Benchmark for Co2FeGa (Fm-3m)

### Volume
| source | value | notes |
|---|---|---|
| measured | 11.80 Å³/atom | diffraction |
| r²SCAN+rVV10 | 11.29 Å³/atom | calculated |
| optB86b-vdW | 11.38 Å³/atom | calculated |
| r²SCAN+D3 | 11.25 Å³/atom | calculated |
| CHGNet 0.3.0 (machine-learned potential) | 11.7 Å³/atom | calculated |
| HSE03 | 12.06 Å³/atom | calculated |
| BEEF-vdW | 11.78 Å³/atom | calculated |
| DFT (r2SCAN) | 11.4 Å³/atom | calculated |
| BLYP | 12.24 Å³/atom | calculated |
| MS2 | 11.31 Å³/atom | calculated |
| hybrid DFT (HSE06) | 12.11 Å³/atom | calculated |
| PBE0 | 11.79 Å³/atom | calculated |
| OFR2 | 11.23 Å³/atom | calculated |
| DFT-PBE | 11.69 Å³/atom | calculated |
| DFT (LDA) | 10.8 Å³/atom | calculated |

### Lattice constant a
| source | value | notes |
|---|---|---|
| measured | 5.737 Å | L2_1 |
| vdW-DF2 | 5.857 Å | calculated |
| optB86b-vdW | 5.676 Å | calculated |
| hybrid DFT (HSE06) | 5.786 Å | calculated |
| DFT (r2SCAN) | 5.671 Å | calculated |
| PBE0 | 5.735 Å | calculated |
| MS2 | 5.657 Å | calculated |
| DFT (LDA) | 5.571 Å | calculated |
| DFT-PBE | 5.72 Å | calculated |
| DFT-PBEsol | 5.636 Å | calculated |
| B3LYP | 5.757 Å | calculated |
| RPBE | 5.772 Å | calculated |
| revTPSS | 5.636 Å | calculated |
| r²SCAN+D4 | 5.654 Å | calculated |
| BEEF-vdW | 5.751 Å | calculated |

### Resistivity at 300 K
| source | value | notes |
|---|---|---|
| measured | 20 μΩ cm | polycrystal, 295 K, DC four-terminal |
| DFT-PBEsol | 6.1 μΩ cm | calculated |
| phonons alone in PBEsol, with the spins held in order, at 300 K | 6.09 μΩ cm | calculated |

### Formation energy
| source | value | notes |
|---|---|---|
| measured | -103 kJ/mol, or -0.267 eV per atom | formation enthalpy, give or take 0.027, at 298 K, by direct synthesis calorimetry |
| measured | -103.2 kJ/mol, or -0.2674 eV/atom | formation enthalpy, powder, 298 K, high-temperature direct synthesis calorimetry |
| hybrid DFT (HSE06) | -0.321 eV/atom | calculated |
| BEEF-vdW, with its ensemble's spread | -0.215 eV/atom | calculated |
| PBE0 | -0.259 eV/atom | calculated |
| DFT-PBEsol | -0.24 eV/atom | calculated |
| DFT (LDA) | -0.238 eV/atom | calculated |
| TPSS | -0.288 eV/atom | calculated |
| r²SCAN+D4 | -0.268 eV/atom | calculated |
| vdW-DF-cx | -0.229 eV/atom | calculated |
| RPBE | -0.217 eV/atom | calculated |
| DFT (r2SCAN) | -0.252 eV/atom | calculated |
| revTPSS | -0.295 eV/atom | calculated |
| vdW-DF3-opt2 | -0.21 eV/atom | calculated |
| DFT-PBE | -0.223 eV/atom | calculated |
| OFR2 | -0.256 eV/atom | calculated |

### Net moment
| source | value | notes |
|---|---|---|
| measured | 1.292 μB | saturation moment per atom |
| r²SCAN0 | 1.75 μB/atom | calculated |
| PBE0 | 1.39 μB/atom | calculated |
| SCAN | 1.27 μB/atom | calculated |
| hybrid DFT (HSE06) | 1.385 μB/atom | calculated |
| DFT-PBEsol | 1.248 μB/atom | calculated |
| TPSS | 1.25 μB/atom | calculated |
| BEEF-vdW | 1.256 μB/atom | calculated |
| revPBE+D3 | 1.252 μB/atom | calculated |
| DFT (LDA) | 1.218 μB/atom | calculated |
| B3LYP | 1.25 μB/atom | calculated |
| MS2 | 1.25 μB/atom | calculated |
| DFT (r2SCAN) | 1.29 μB/atom | calculated |
| r²SCANh | 1.345 μB/atom | calculated |
| DFT-PBE | 1.255 μB/atom | calculated |

### Band gap
| source | value | notes |
|---|---|---|
| measured | 0 eV | metallic, no gap |
| DFT-PBEsol | 0.00 eV | calculated |
| hybrid DFT (HSE06) | 0.00 eV | calculated |
| rSCAN | 0.00 eV | calculated |
| r²SCAN+rVV10 | 0.00 eV | calculated |
| SCAN | 0.00 eV | calculated |
| OFR2 | 0.00 eV | calculated |
| DFT-PBE | 0.00 eV | calculated |
| revTPSS | 0.00 eV | calculated |
| SCAN+rVV10 | 0.00 eV | calculated |
| HSE03 | 0.00 eV | calculated |
| DFT (r2SCAN) | 0.00 eV | calculated |
| PBEsol+DMFT | 0.00 eV | calculated |
| TASK | 0.00 eV | calculated |
| DFT (LDA) | 0.00 eV | calculated |